1. Ga₂SeTe, 2D sheet: HSE calculated band gap Eg 1.99 eV
2. NbO₆ScSr₂ in #15: vdW-DF-cx calculated band gap Eg 2.98 eV
3. CNNbTa in #174, -2% uniaxial strain along [0001]: GGA-PBE calculated band gap Eg 0.00 eV
4. MgSe₂Zn in #166: HSE06@PBE calculated band gap Eg 1.11 eV
5. In4Al4P4Sb3As in R3m, +1% biaxial strain in the (0001) plane: GGA-PBE calculated band gap Eg 0.17 eV
6. Ge₅Si₃ in #215: SCAN calculated band gap Eg 0.58 eV
7. GST124, 2D sheet: GGA-PBEsol calculated band gap Eg 0.37 eV
8. InGa3Se2S2 in P3m1, +3.6% biaxial strain in the (10-10) plane: HSE06@PBE calculated band gap Eg 1.43 eV
9. rocksalt indium monotelluride, at 1 GPa: PBE+D3(BJ) calculated band gap Eg 0.00 eV; vs measured: InTe (I4/mcm) at ambient pressure: band gap = 0.22 eV (polycrystal, optical absorption)
10. HfGeSi2O8 in Pm: PBE0@PBE calculated band gap Eg 4.60 eV
11. AlAs₂In₂N in #44: GGA-PBE calculated band gap Eg 0.00 eV
12. BN in Fmm2, -3.6% biaxial strain in the (010) plane, other dimensions held: LDA calculated band gap Eg 3.51 eV; vs measured: unstrained BN (phase not stated): band gap = 5.8 eV (298 K)
13. antifluorite potassium telluride, +1.8% shear strain between [001] and [110]: HSE06@PBE calculated band gap Eg 2.79 eV
14. potassium hexachloromolybdate(III) in #225: HSE06@PBE calculated band gap Eg 3.30 eV
15. B2 RuTi in #221, at 4 GPa: GGA-PBEsol calculated band gap Eg 0.00 eV; vs measured: RuTi (B2, Pm-3m) at ambient pressure: band gap = 0 eV (a metal, no gap)
16. GeN₈Si₅ in #166: LDA calculated band gap Eg 2.19 eV